Calculations on lead fluoride (PbF4) (I4/mmm, #139) with PBE+D3(BJ) yield a lattice constant a of 4.346 Å and a lattice constant c of 8.206 Å. Measurements on PbF4 (I4/mmm) find a = 4.254 Å (powder, Guinier-de Wolff X-ray diffraction).
Calculations on the point defect Hf_{V} in titanium vanadium oxide (TiVO3) (R-3, #148) (1-in-8 replacement) with PBE yield a lattice constant a of 5.078 Å, a lattice constant c of 14.19 Å, a mean distance from the doped site to its 6 nearest neighbours of 2.096 Å and a change in volume per atom of 1.673 %.
With PBEsol, we obtain for the point defect Ge_{Al} in Co-Ti-Al compound Co4Ti3Al (Im-3m, #229) (1-in-4 replacement) a lattice constant a of 5.819 Å, a mean distance from the doped site to its 8 nearest neighbours of 2.503 Å and a change in volume per atom of 0.082 %.
With PBE, we obtain for the point defect Ge_{Ga} (site 3 of 3) in gallium aluminum nitride (Ga5AlN6) (R3, #146) (1-in-10 replacement) a lattice constant a of 5.571 Å, a lattice constant c of 15.76 Å, a mean distance from the doped site to its 4 nearest neighbours of 1.937 Å and a change in volume per atom of 1.697 %.